Calculated properties

At the r2SCAN meta-GGA level, monoclinic V$_2$BeP [P2$_1$/m, monoclinic] shows a cell volume per atom of 11.2 Å³/atom.

At the r2SCAN meta-GGA level, NiMnS2 [Pmma] shows a cell volume per atom of 15.5 Å³/atom.

At the r2SCAN meta-GGA level, La3SmAl2 [Pmc21] shows a cell volume per atom of 30.2 Å³/atom.

According to r2SCAN+rVV10, K2PaF7 [C2/c] has a cell volume per atom of 14.8 Å³/atom. Experiment gives K2PaF7 (C2/c) a volume of 15.44 Å³/atom (diffraction).

At the r2SCAN meta-GGA level, NaMoS2 [C2/c] shows a cell volume per atom of 18.6 Å³/atom.

According to r2SCAN meta-GGA, trigonal MnZn$_2$As$_2$ [P$\bar{3}$m1, trigonal] has a cell volume per atom of 18.6 Å³/atom.

At the r2SCAN meta-GGA level, rhombohedral LuYCl$_6$ [R3, rhombohedral] shows a cell volume per atom of 31.1 Å³/atom.

According to r2SCAN meta-GGA, rhombohedral Nb$_3$Mo$_3$AlSn [R3, rhombohedral] has a cell volume per atom of 16.9 Å³/atom.

According to r2SCAN meta-GGA, rhombohedral Lu$_2$Ni$_{17}$ [R$\bar{3}$m, rhombohedral] has a cell volume per atom of 12.0 Å³/atom.

According to r2SCAN meta-GGA, hexagonal Ta$_2$NbN$_3$ [P$\bar{6}$2m, hexagonal] has a cell volume per atom of 11.4 Å³/atom.

At the HSE06+D3 level, Hg3Se2F2 [I213] shows a cell volume per atom of 20.6 Å³/atom.

At the r2SCAN meta-GGA level, trigonal CaZn$_2$P$_2$ [P$\bar{3}$m1, trigonal] shows a cell volume per atom of 19.0 Å³/atom. In experiments on CaZn2P2 (P-3m1), the volume is 19.31 Å³/atom (diffraction).

According to DFT (PBE), cubic MnIn$_3$As$_4$ [P$\bar{4}$3m, cubic] has a cell volume per atom of 27.8 Å³/atom.

At the DFT (PBE) level, CuB6S2 [C2/m] (without spin polarization) shows a cell volume per atom of 10.8 Å³/atom.

According to r2SCAN meta-GGA, orthorhombic VFeB$_2$ [Imma, orthorhombic] has a cell volume per atom of 8.6 Å³/atom.

At the r2SCAN meta-GGA level, AgCd [P-62m] shows a cell volume per atom of 18.9 Å³/atom. Measurements on AgCd (Pm-3m) find a volume of 18.46 Å³/atom (diffraction).

At the r2SCAN meta-GGA level, orthorhombic YbPt [Pnma, orthorhombic] shows a cell volume per atom of 21.7 Å³/atom. In the lab, it shows a volume of 20.63 Å³/atom (diffraction).

At the r2SCAN meta-GGA level, triclinic MnReO$_4$ [P$\bar{1}$, triclinic] shows a cell volume per atom of 11.1 Å³/atom.

At the r2SCAN meta-GGA level, orthorhombic UNpAlB$_6$ [Pbam, orthorhombic] shows a cell volume per atom of 10.8 Å³/atom.

According to r2SCAN meta-GGA, orthorhombic KLaSn [Pnma, orthorhombic] has a cell volume per atom of 39.2 Å³/atom.

At the DFT (PBE) level, AlSnO2N [Cc] shows a cell volume per atom of 10.8 Å³/atom.

At the r2SCAN meta-GGA level, rhombohedral SnMo$_6$Se$_2$S$_6$ [R$\bar{3}$, rhombohedral] shows a cell volume per atom of 19.5 Å³/atom.

According to DFT (PBE), RhTe6Br3 [R-3c] (no spin) has a cell volume per atom of 39.9 Å³/atom.

At the r2SCAN+rVV10 level, orthorhombic TlHfO$_2$F [Pnma, orthorhombic] shows a cell volume per atom of 15.4 Å³/atom.